Within SevenNet-l3i5 (machine-learned potential), Sc2AuCd (No. 123) is found to have a mean atomic volume of 21.4 Å^3/atom. Within MACE-MPA-0 (machine-learned potential), USbTe (No. 129) is found to have a mean atomic volume of 28.0 Å^3/atom. In experiments on it, the volume is 28.15 Å³/atom (diffraction). Within r2SCAN, TaMo3 (No. 225) is found to have a mean atomic volume of 16.1 Å^3/atom. Hf4IrNi2Zn (No. 166) was studied in MACE-MPA-0 (machine-learned potential), where its mean atomic volume equals 17.3 Å^3/atom. Co4PtNi (No. 191) was studied in EAM (force field), where its mean atomic volume equals 11.5 Å^3/atom. Ti2Al3Pt3 (No. 166) ((1,1) superlattice) was studied in HSEsol, where its mean atomic volume equals 14.7 Å^3/atom. Na2SrSeS (No. 156) ((1,1) superlattice) was studied in PBEsol, where its mean atomic volume equals 25.6 Å^3/atom. YLu (No. 187) ((3,3) superlattice) was studied in r2SCAN+SOC, where its mean atomic volume equals 31.1 Å^3/atom.